Task: estimate the PET-OMat-S (machine-learned potential) result for SnBi2Se4 (space group I-4m2).
Answer: mean atomic volume 30 A^3/atom

As measured, Sc2O3 (Ia-3) has a volume of 11.89 Å³/atom (296 K, diffraction).
Q: What does PET-OMAD-S (machine-learned potential) give for Sc2O3 (space group R-3c)?
A: The mean atomic volume is 12 A^3/atom.

Task: estimate the PBEsol result for VTaC2 (space group R-3m) (uniaxial strain ∥ [0001]: +0.75%).
Answer: mean atomic volume 10 A^3/atom

Experiment gives MoP (P-6m2) a volume of 14.35 Å³/atom (diffraction).
Q: What does PBEsol give for MoP (space group I41md)?
A: The mean atomic volume is 14 A^3/atom.

Task: estimate the rev-vdW-DF2 result for Pb8S3Se3Te2 (space group Pm).
Answer: mean atomic volume 30 A^3/atom

Q: What does AM05 give for TiHfO4 (space group Cmmm)?
A: The mean atomic volume is 11 A^3/atom.

Q: What does PBE+D3(BJ) give for AlB2As3 (space group P-6m2) (under 2 GPa pressure)?
A: The mean atomic volume is 17 A^3/atom.

Q: What does r²SCAN give for CoRuAl (space group F-43m)?
A: The mean atomic volume is 16 A^3/atom.

Q: What does SevenNet-l3i5 (machine-learned potential) give for ScAlN2 (space group P4/mmm) ((100)-plane biaxial strain: -2.4%)?
A: The mean atomic volume is 10 A^3/atom.

Q: What does PBEsol give for Cs2SbCl6 (space group I41/amd) (-4.5% biaxial strain in the (100) plane)?
A: The mean atomic volume is 29 A^3/atom.

Task: estimate the SevenNet-l3i5 (machine-learned potential) result for Zr4HfN5 (space group R-3m).
Answer: mean atomic volume 12 A^3/atom

Task: estimate the Tersoff (force field) result for Si3C5 (space group P-43m).
Answer: mean atomic volume 9 A^3/atom

When EuAuIn4 (Cmcm) is measured, the volume is 24.70 Å³/atom (296 K, diffraction).
Task: estimate the PBE+U result for EuAuIn4 (space group Cmcm).
Answer: mean atomic volume 26 A^3/atom

Q: What does LDA give for Cd3ZnSe2Te2 (space group Cm) (uniaxial strain ∥ [001]: -2%)?
A: The mean atomic volume is 29 A^3/atom.

Task: estimate the SevenNet-l3i5+D3(BJ) (machine-learned potential) result for Ge2SiN4 (space group Pm) ((001)-plane biaxial strain: +2%).
Answer: mean atomic volume 12 A^3/atom

Task: estimate the EAM (force field) result for Co2PtPd (space group Cmmm).
Answer: mean atomic volume 13 A^3/atom